SrCuGaP2 [I-4m2, No. 119]; WC; V/N 18.8 Å^3/atom
EuSrTi2O6 [I-42m], +2% biaxial strain in the (100) plane; PBEsol (remark: doubtful); D(E) averaged from about 0.2 eV below to about 0.2 eV above EF 0.603 states/eV per atom; spin polarization ratio near the Fermi energy 68.48 %
Cs2Sc2Co2O7 [C2/m, No. 12]; PBE+U; enthalpy of formation -2.12 eV/atom
Sr2PtSeO6 [C2/m]; PBE; V/N 15.7 Å^3/atom
GeSiO4 [Cmmm, No. 65], using the TiSiO4 cell parameters; PBEsol (remark: doubtful); lowest optical-branch frequency at the BZ center (negative for an imaginary mode) 195.7 cm⁻¹
ZnSnO2 [P4mm, No. 99]; B3LYP; computed minimum direct band gap 3.200 eV
BiSbTe3 [R3m, No. 160], shear strain of +6.75% between the [11-20] and [1-100] directions; LDA; strain energy per atom 14.70 meV/atom; shear stress 2.168 GPa
Bi2Pd [I4/mmm, No. 139], under biaxial strain of -1.2% in the (001) plane; LDA; V/N 23.7 Å^3/atom [experimental value: unstrained Bi2Pd (I4/mmm): volume 24.46 Å³/atom (diffraction)]
YScGa4N6 [Cm, No. 8]; SevenNet-l3i5 (machine-learned potential); bulk modulus B0 150 GPa
Cd2Zn3S5 [R3m, No. 160]; LDA; computed energy band gap 1.25 eV
Pb3Se2Te [P-3m1, No. 164], under biaxial strain of -0.75% in the (0001) plane; PW91 (remark: without LO-TO splitting); highest-frequency Γ mode without LO–TO splitting 140 cm⁻¹
SnSi5C6 [P31m]; GFN1-xTB (tight binding); transverse acoustic velocity vT in polycrystalline form 5.461 km s⁻¹; Debye temperature derived from elastic moduli 797.5 K